orthorhombic HgPd2Ac2 (Pmmn, #59) by r²SCAN+rVV10 -> volume 26.9 Å³/atom
β1-NiZn (P4/mmm) by DFT (r2SCAN) -> volume 11.6 Å³/atom [expt.: volume = 12.19 Å³/atom (diffraction)]
ZrIr4PtAl2 (P4/mmm) by DFT (r2SCAN) -> volume 14.6 Å³/atom
elpasolite YKCs2F6 by DFT (r2SCAN) -> volume 21.0 Å³/atom [expt.: volume = 21.06 Å³/atom (diffraction)]
trigonal Al3YC3 (P-31m, #162) by DFT (r2SCAN) -> volume 13.3 Å³/atom
monoclinic ThDy2CaS6 (P2_1/m, #11) by DFT (r2SCAN) -> volume 22.6 Å³/atom
cubic Al5AgSe8 (F-43m, #216) by r²SCAN+rVV10 -> volume 21.6 Å³/atom
cubic ThTe (Fm-3m, #225) by DFT (r2SCAN) -> volume 31.6 Å³/atom [expt.: ThTe (Pm-3m): volume = 28.27 Å³/atom (diffraction)]
rhombohedral YOF (R-3m, #166) by r²SCAN+rVV10 -> volume 13.0 Å³/atom [expt.: volume = 13.10 Å³/atom (diffraction)]
LiLaO2 (P21/c) by DFT (r2SCAN) -> volume 13.1 Å³/atom
Cs2Ba2Mg3(CO3)6 (R-3) by DFT (r2SCAN) -> volume 13.8 Å³/atom
tetragonal W5Si3 by DFT (r2SCAN) -> volume 14.3 Å³/atom
AcPdBiSb (P4/nmm) by DFT (r2SCAN) -> volume 28.9 Å³/atom
tetragonal Ni4ScAs2 (P4_2/mnm, #136) by DFT (r2SCAN) -> volume 13.2 Å³/atom
Ba2Ca(BO3)2 (C2/m) by DFT (PBE) -> volume 14.8 Å³/atom [expt.: volume = 13.76 Å³/atom (diffraction)]
tetragonal Yb2SbH (P4/nmm, #129) by r²SCAN+rVV10 -> volume 21.1 Å³/atom